Q: What does DFT-PBE give for TiHfCN (P4/mmm, no. 123) (under biaxial strain of +0.75% in the (001) plane)?
A: The volume per atom is 11.2 Å3/atom.

Task: estimate the rigid-ion Morse (force field) result for ordered Mg₀.₂₅Zn₀.₇₅O (I4̄2m, no. 121) (under biaxial strain of +0.75% in the (001) plane).
Answer: volume per atom 11.8 Å3/atom

Task: estimate the DFT-PBE result for rock salt AgBr (Fm3̄m, no. 225).
Answer: volume per atom 24.9 Å3/atom
Experimentally, it has a volume of 24.04 Å³/atom (diffraction).

Task: estimate the DFT-r2SCAN result for LaRh₂As₂ (P4/nmm, no. 129) (under biaxial strain of -1.5% in the (001) plane).
Answer: volume per atom 18.4 Å3/atom

Task: estimate the DFT-PBEsol result for cubic perovskite PbHfO₃ (at 4 GPa).
Answer: volume per atom 13.6 Å3/atom
Experimentally, PbHfO3 (Pbam) at ambient pressure has a volume of 14.12 Å³/atom (diffraction).

Task: estimate the PET-OMAD-S (machine-learned potential) result for β-MoSi₂ (uniaxially strained by +0.8% along [11̄00]).
Answer: volume per atom 13.3 Å3/atom
When unstrained MoSi2 (I4/mmm) is measured, the volume is 13.42 Å³/atom (diffraction).

Q: What does PET-MAD-S 1.6 (machine-learned potential) give for KSnO3 (P4mm)?
A: The volume per atom is 16.4 Å3/atom.

Task: estimate the DFT-PBEsol result for HfPtSi (Pnma, no. 62) (uniaxially strained by -1.5% along [001]).
Answer: volume per atom 15.8 Å3/atom
Experiment gives unstrained HfPtSi (Pnma) a volume of 15.91 Å³/atom (diffraction).

Q: What does PBE+D3(BJ) give for Ga6TeS2Se3 (P321)?
A: The volume per atom is 24.6 Å3/atom.

Task: estimate the rVV10 result for ScGe₂SbTe₅ (P3m1, no. 156) (under biaxial strain of -0.8% in the (0001) plane).
Answer: volume per atom 30.2 Å3/atom

Q: What does PBE+D3(BJ) give for ordered WS₁.₇₅Se₀.₂₅ (P3m1, no. 156)?
A: The volume per atom is 17.7 Å3/atom.

Q: What does DFT-PBE give for Ni₅Zn₄Ga (P4/m, no. 83)?
A: The volume per atom is 12.2 Å3/atom.

Q: What does PET-MAD-S 1.6+D3(BJ) (machine-learned potential) give for ordered Hg₀.₇₅Zn₀.₂₅S₀.₇₅Se₀.₂₅ (Pm, no. 6)?
A: The volume per atom is 24.8 Å3/atom.

Task: estimate the PET-OMat-S (machine-learned potential) result for GeSiO4 (I-4).
Answer: volume per atom 15.9 Å3/atom

Task: estimate the PW91 result for Sn5SiGe6 (P31m) (-1% biaxial strain in the (0001) plane).
Answer: volume per atom 28.1 Å3/atom

Q: What does DFT-PBEsol give for Hf₄CrN₅ (I4/m, no. 87) (under biaxial strain of -3% in the (001) plane)?
A: The volume per atom is 10.4 Å3/atom.

Task: estimate the PET-OMAD-S (machine-learned potential) result for YInN₂ (P4/mmm, no. 123).
Answer: volume per atom 13.6 Å3/atom

Task: estimate the PET-OMat-S (machine-learned potential) result for VCoNiSi3 (R3m) (+3.6% uniaxial strain along [0001]).
Answer: volume per atom 13.4 Å3/atom

Task: estimate the DFT-PBE result for Ca₂BiTaO₆ (I4/m, no. 87).
Answer: volume per atom 14.4 Å3/atom

Task: estimate the DFT (LDA) result for 1T-TaSe2 (P-3m1) (-0.75% biaxial strain in the (0001) plane).
Answer: volume per atom 20.3 Å3/atom
Experimentally, unstrained TaSe2 (P63/mmc) has a volume of 21.58 Å³/atom (diffraction).

Q: What does PET-OMat-S (machine-learned potential) give for ZrMo₂N₃ (Immm, no. 71)?
A: The volume per atom is 11.0 Å3/atom.

Q: What does MACE-MPA-0 (machine-learned potential) give for ScAlZrO₅ (Amm2, no. 38) (at 6 GPa)?
A: The volume per atom is 12.3 Å3/atom.

Q: What does rVV10 give for alpha-PbO (under biaxial strain of -1.5% in the (001) plane)?
A: The volume per atom is 20.4 Å3/atom.
Experimentally, unstrained PbO (P4/nmm) has a volume of 19.65 Å³/atom (30 K, diffraction).

Q: What does rigid-ion Morse (force field) give for Mg₄Zn₃O₇ (R3̄m, no. 166) (under biaxial strain of +2.4% in the (0001) plane)?
A: The volume per atom is 9.6 Å3/atom.